{"formula": "PbCl2-type ThS2", "sg": "Pnma", "xc": "vdW-DF2", "mean atomic volume [Å³ per atom]": 24.5, "measured": "volume 22.25 Å³/atom (diffraction)"}